We ran DFT-PBE on MnFe3 (C2/m) (remark: doubtful) and found that its atomic volume is 11.1 Å³ per atom.
When NbWGe2Si2 (Amm2) is calculated with DFT-PBE, the atomic volume is 15.1 Å³ per atom.
We ran PET-OMat-S (machine-learned potential) on GeSi2N4 (P21/m) (-1% (001) biaxial strain) and found that its atomic volume is 11.1 Å³ per atom.
When PbSnF4 (lead tin tetrafluoride) (C2221) (+2% (010) biaxial strain) is calculated with DFT-PBEsol, the atomic volume is 18.3 Å³ per atom.
We ran GFN1-xTB (tight binding) on WMoS2Se2 (Cm) (uniaxial strain ∥ [001]: +3.6%) and found that its atomic volume is 18.5 Å³ per atom.
We ran vdW-DF on GaSc3AlN5 (Cm) and found that its atomic volume is 11.0 Å³ per atom.
When NaBiF2Br2 (P4mm) (-1% (001) biaxial strain) is calculated with DFT-PBE, the atomic volume is 20.1 Å³ per atom.
When GeSi2C2Sn (P3m1) is calculated with rVV10, the atomic volume is 16.0 Å³ per atom.
We ran DFT-r2SCAN on α-TeO2 (P41212) (-2.4% uniaxial strain along [110]) and found that its atomic volume is 14.6 Å³ per atom. In experiments on unstrained TeO2 (P41212), the volume is 14.70 Å³/atom (diffraction).
When HfTi3N4 (P4/mmm) (+0.5% (001) biaxial strain) is calculated with DFT-PBE, the atomic volume is 10.3 Å³ per atom.
When Fe3NiB2 (Fmm2) (-3% uniaxial strain along [001]) is calculated with MACE-MPA-0 (machine-learned potential), the atomic volume is 8.8 Å³ per atom.
When Tm2Mn2Ge3Si (Immm) is calculated with DFT-PBE, the atomic volume is 18.1 Å³ per atom.